How well do first-principles methods describe KGa3 (I-4m2)?

Volume. Calculations give 23.81 Å³/atom with DFT (r2SCAN), 23.41 Å³/atom with r²SCAN+rVV10 and 25.11 Å³/atom with DFT (PBE). Measurements give 24.30 Å³/atom (diffraction).